DFT results

At the rev-vdW-DF2 level, AgCoZr4 [I422] (remark: doubtful: it includes the strain energy of another functional's geometry) shows a ΔH_f of -0.1 eV per atom.

At the LDA level, W2MoTa [F-43m] shows a mean density of states in a window of roughly ±0.2 eV centred on E_F of 0.428 states/eV per atom and an average band velocity magnitude at E_F of 7.656 10⁵ m/s.

At the r²SCAN level, AlSb [F-43m] (-1.5% uniaxial strain along [001]) shows a mean high-frequency relative permittivity of 10.12. When unstrained AlSb (F-43m) is measured, the electronic permittivity is 10.24 (300 K).

According to PET-OMat-S+D3(BJ) (machine-learned potential), rutile SnO2 [P42/mnm] (+2.4% biaxial strain in the (001) plane) has a volume of 13 Å3/atom. Measurements on unstrained SnO2 (P42/mnm) find a volume of 11.92 Å³/atom (diffraction).

At the PBEsol level, TaWO5 [Amm2] (+3% biaxial strain in the (100) plane) shows a mean density of states in a window of roughly ±0.2 eV centred on E_F of 0.524 states/eV per atom and an average in-plane stress (σ_xx + σ_yy)/2 (tensile > 0) of 15.24 GPa.

At the PBEsol level, perovskite MgGeO3 (+0.5% (001) biaxial strain) shows a first-shell Mg bond distance (max.) of 2.109 Å and a perpendicular strain ε_⊥ along the (001) normal of -0.334 %.

At the PBE level, LiNbO3-type ZnGeO3 [R3c] (-2% (0001) biaxial strain) shows a calculated bandgap of 1.8 eV.

According to rev-vdW-DF2, rhombohedral CrBr3 ([1-100] axis strained uniaxially by -0.5%) has a net magnetization of 0.8 μB/atom. In the lab, unstrained CrBr3 (R-3) shows a saturation moment per atom of 0.75 μB.